First-principles data

crystal  space group  case  measured  theory  result
ordered Zr₀.₇₅Ti₀.₂₅S₂  -  nanosheet  -  PBE  electron effective mass 0.50 electron masses
cubic Cu  Fm3̄m  -  bulk modulus = 137.1 GPa (300 K, ultrasonic pulse-echo)  PET-OMat-S (machine-learned potential)  bulk modulus 145 GPa
orthorhombic ordered Zn₀.₅Cd₀.₅Se₀.₅Te₀.₅  Pmm2  ε = +2% along [010], all other strain components zero  -  PBEsol  mean distance to the nearest neighbour 2.601 Å; shortest distance from Se to its first shell of neighbours 2.506 Å; longest distance from Se to its first shell of neighbours 2.660 Å
rhombohedral ordered YSc₀.₅Ga₀.₅N₂  R3m  same cell size and shape as Y₂ScInN₄  -  PBEsol  electron effective mass 0.31 electron masses
orthorhombic AlB₅N₆  Amm2  at a pressure of 1.5 GPa  -  GFN1-xTB (tight binding)  calculated smallest direct gap 1.669 eV
monoclinic CoNi₇Si₃Ge  Pm  -  -  PBEsol  formation energy -0.6 eV per atom
trigonal Zn₃Si₂GeN₆  P31m  uniaxial strain ε = +0.8% along [112̄0]  -  PBE  volume 11 Å³ per atom
monoclinic Ru₄PtCu₄Al₃  Cm  +2% (001) biaxial strain, out-of-plane dimension fixed  -  PBE  magnetic moment 0.1 μB per atom